DFT results

r2SCAN meta-GGA gives S1 Sc5 Se4 (R-3m, #166) an incompressibility of 91 GPa.

r2SCAN meta-GGA gives Pb2MnReO6 (C2/m) a maximum on-site magnetic moment of 4.09 μ_B, a magnetization of 0.36 T, an absolute DOS spin polarization at EF of 100 % and a magnetic energy difference ΔE = E_other − EFM (lowest-energy other order) of 10 meV per magnetic atom.

r2SCAN meta-GGA predicts that Ca1 O5 Te2 (P21/c, #14) has an average volume per atom of 17.1 Å³ per atom. Experimentally, it has a volume of 16.87 Å³/atom (293 K, diffraction).

DFT (PBEsol) gives alpha-Ta5Si3 (I4/mcm, #140) an incompressibility of 224 GPa.

r2SCAN+U+rVV10 gives the (211) facet of Mo2 O6 V1 (P42/mnm, #136) a surface energy per unit area of 1.47 J/m2.

r2SCAN+rVV10 predicts that the (13-3) facet of S2 Se1 Zn3 (Cc, #9) has a surface energy per unit area of 0.64 J/m2.

r2SCAN+rVV10 predicts that Ag1 Ga1 Hg2 Te4 (I-42m, #121) has a heat of formation of -0.23 eV atom⁻¹.

r2SCAN+rVV10 predicts that alpha-Sr3(PO4)2 has a computed VBM–CBM gap of 6.47 eV.

TASK predicts that N6 Sc5 Y1 (C2/m, #12) has a computed VBM–CBM gap of 0.82 eV.

r2SCAN+rVV10 predicts that Cu4 Ge4 Sc3 (Immm, #71) has an incompressibility of 122 GPa.

the study of a defect (r2SCAN, against HSE06's band edges, with one trapped carrier's self-interaction removed) predicts that an aluminum-on-phosphorus substitution (Al_P) in Ag1 Hg1 O4 P1 (Fdd2, #43) has a defect formation energy E_f (EF at midgap, most favorable chemical potentials) of 4.01 eV.

HSE06 hybrid DFT gives Cd1 O2 Zn1 (R-3m, #166) a computed VBM–CBM gap of 1.52 eV.